DFT results

optPBE-vdW run on BeO (space group P42/mnm), +4.5% biaxial strain in the (110) plane finished: volume = 7.8 Å³/atom [expt.: unstrained BeO (P42/mnm): volume = 6.97 Å³/atom (diffraction)]
DFT-LDA run on trigonal PtCu2Al2 (space group P3m1) finished: volume = 14.2 Å³/atom
mBEEF run on orthorhombic ZrRhPtPd (space group Pmmm) finished: volume = 15.4 Å³/atom
DFT (PBEsol) run on MoAs (space group P-6m2), -3% uniaxial strain along [0001] finished: volume = 15.7 Å³/atom
DFT-LDA run on V4N2PAs (space group P-6m2) finished: volume = 10.8 Å³/atom
SevenNet-0 (machine-learned potential) run on tetragonal Nb2IrCu (space group P4/mmm) (remark: doubtful: it relaxed to a cell whose proportions differ from the given one's by over 8%) finished: volume = 15.6 Å³/atom
DFT-LDA run on monoclinic Rb2ZrClI3Br2 (space group Cm) finished: volume = 34.0 Å³/atom
optB86b-vdW run on tetragonal Zr2Sn (space group I4/mcm) finished: volume = 22.6 Å³/atom
DFT-LDA run on Cu3Au2Sn (space group C2/m), -3% biaxial strain in the (010) plane (remark: doubtful: it relaxed to a cell whose proportions differ from the given one's by over 8%) finished: volume = 14.7 Å³/atom
PET-OMAD-S+D3(BJ) (machine-learned potential) run on zinc-blende HgTe, uniaxial strain ∥ [111]: -1% finished: volume = 33.3 Å³/atom [expt.: unstrained HgTe (F-43m): volume = 33.70 Å³/atom (diffraction)]
OFR2 run on MgTiCuZn (space group F-43m) finished: volume = 14.8 Å³/atom
DFT (PBEsol) run on trigonal Al6N5P (space group P31m), (0001) plane strained biaxially by +2.4% finished: volume = 12.1 Å³/atom